{"formula": "CuSe", "sg": "Pmmn, No. 59", "experiment": "CuSe (P63/mmc): volume = 19.31 Å³/atom (diffraction)", "xc": "rVV10", "mean atomic volume [Å³/atom]": 19.1}
{"formula": "VZn3", "sg": "Pm-3m", "experiment": "volume = 14.24 Å³/atom (diffraction)", "xc": "DFT-LDA", "mean atomic volume [Å³/atom]": 12.9}
{"formula": "ordered In0.25Ga0.75As", "sg": "Amm2, No. 38", "xc": "GGA-PBEsol", "mean atomic volume [Å³/atom]": 24.0}
{"formula": "NbNi2Mg", "sg": "P4/mmm, No. 123", "xc": "r2SCAN meta-GGA", "mean atomic volume [Å³/atom]": 14.9}
{"formula": "SrCaZrPbO6", "sg": "R3", "case": "+0.8% uniaxial strain along [1-100]", "xc": "r2SCAN+rVV10", "mean atomic volume [Å³/atom]": 13.9}
{"formula": "L12 TiAl3", "sg": "Pm-3m", "xc": "MS-B86bl", "mean atomic volume [Å³/atom]": 15.8}
{"formula": "LuNbO4", "sg": "Cmcm, No. 63", "xc": "r2SCAN meta-GGA", "mean atomic volume [Å³/atom]": 15.6}
{"formula": "HfSiC2", "sg": "Pmc21", "case": "-1.2% biaxial strain in the (001) plane", "xc": "GGA-PBEsol", "mean atomic volume [Å³/atom]": 12.4}
{"formula": "zinc-blende BeS", "sg": "F-43m", "case": "+2% biaxial strain in the (110) plane", "xc": "GGA-PBEsol", "mean atomic volume [Å³/atom]": 14.6}
{"formula": "ZrAuGa", "sg": "F-43m, No. 216", "case": "uniaxial strain ε = +1.5% along [001]", "xc": "r2SCAN meta-GGA", "mean atomic volume [Å³/atom]": 20.6}
{"formula": "V5Ni", "sg": "Cmmm", "case": "at 1.5 GPa", "xc": "N12", "mean atomic volume [Å³/atom]": 12.4}
{"formula": "TiTa2B4", "sg": "Immm", "xc": "r2SCAN meta-GGA", "mean atomic volume [Å³/atom]": 10.1}